Simulation summary

Ni3Cu2Al5 [P4/mmm], -1.5% uniaxial strain along [110] by DFT (PBE) => applied uniaxial stress (σ > 0 for tension) -2.599 GPa
GaSbSeTe2 [No. 160] by HSE06 hybrid DFT => calculated band gap 0.00 eV
ZrSnS4, isolated sheet by HSE06 hybrid DFT => calculated minimum direct energy gap 1.856 eV
LiScO2 [P-6m2] by MACE-MPA-0 (machine-learned potential) => shear modulus (VRH average) 43.40 GPa, Young's modulus (Voigt–Reuss–Hill average) 115.0 GPa, Poisson's ratio from the Hill-averaged bulk and shear moduli 0.325, longitudinal wave velocity of the polycrystalline aggregate 7.523 km/s, polycrystalline transverse sound velocity 3.830 km/s, Debye temperature from elastic constants 561.7 K
ordered Hf0.5Zr0.5O2 [No. 12] by DFT-LDA => calculated band gap 4.00 eV
ZnMn2O4 [No. 74], (001)-plane biaxial strain: -1% by DFT-LDA => highest spin magnetic moment among all atomic sites 4.465 μB
Ba2SbTaO6 [No. 123] by PET-OMat-S (machine-learned potential) => average volume per atom 15.6 A^3/atom
LaYGeI2, isolated sheet by r2SCAN meta-GGA => effective mass of electrons 0.30 mₑ
Ga5AlN6 [No. 156] by DFT (PBE) => formation energy -0.55 eV per atom
LaRh3B [Pm-3m], +2.25% uniaxial strain along [001], other dimensions held by MACE-MPA-0 (machine-learned potential) (remark: without LO-TO splitting) => highest optical phonon frequency at Γ 407 cm⁻¹
In4BAs2Sb3 [No. 8] by DFT (PBEsol) => average of the 4 shortest interatomic distances from the B site 2.325 Å
GeSi2N4 [No. 74], (001)-plane biaxial strain: +0.8% by SevenNet-0 (machine-learned potential) => average volume per atom 9.1 A^3/atom
ordered W0.5Mo1.5N [No. 12], (010)-plane biaxial strain: -2% by DFT-LDA => density of states N(E) averaged over approximately E_F ± 0.4 eV 0.557 states/eV per atom, strain energy E_s 19.90 meV per atom, average of the two in-plane principal stresses (tension taken as positive) -14.05 GPa
CoNiSi [No. 216] by r2SCAN meta-GGA (remark: doubtful) => formation energy -0.01 eV per atom
PdPtTe2 [No. 47], under uniaxial strain of +1.5% in the [001] direction by DFT (PBEsol) => lattice parameter a 3.940 Å, b-axis length 3.924 Å, D_calc 8.699 g cm⁻³, average nearest-neighbor distance 2.608 Å, min. Pd–1NN distance 2.617 Å, distance from palladium to the furthest atom in its first coordination sphere 2.617 Å
PrBiS2Cl2 [No. 99] by HSE06 hybrid DFT => net spin moment 0.33 μB/atom
monoclinic Li2MnO3, P = 12 GPa by DFT (PBEsol) => calculated band gap 1.99 eV; vs experimental value: Li2MnO3 (C2/m) at ambient pressure: optical gap 2.03 eV (roughly, at an unstated temperature, from the optical absorption edge)
rhombohedral BaTiO3 [No. 160], under uniaxial strain of -2% in the [0001] direction by DFT (PBE) => mean electronic dielectric constant ε_∞ 5.697, directionally averaged long-wavelength refractive index 2.387, refractive index difference n_e − n_o -0.140; vs experimental value: unstrained BaTiO3 (P4mm): electronic permittivity 5.4, refractive index 2.365 (at 546 nm); unstrained BaTiO3 (tetragonal, P4mm): size of the birefringence 0.055 (single crystal, 298 K, negative, n_c - n_a = -0.055)
Ge3N2O3 [No. 36] by DFT-LDA => effective mass of electrons 0.20 mₑ
BiSbTe3, isolated sheet, -0.75% equibiaxial in-plane strain by PBE+D3 => strain energy E_s 0.999 meV per atom, mean in-plane stress (σ_xx + σ_yy)/2 (negative in compression) -0.648 N/m
CoCl2 [P-3m1] by DFT (PBEsol) => net spin moment 1.00 μB/atom
Ge2SbS2I3 [No. 63] by rev-vdW-DF2 => lattice parameter a 4.137 Å, b-axis length 13.75 Å, unit-cell parameter c 15.75 Å, D_calc 5.279 g cm⁻³, average nearest-neighbor distance 2.754 Å, min. I–1NN distance 3.015 Å
TiSiC2 [No. 156] by DFT-LDA => calculated band gap 1.07 eV
TaTe4 [No. 124] by DFT (PBEsol) => elastic constant C44 11.15 GPa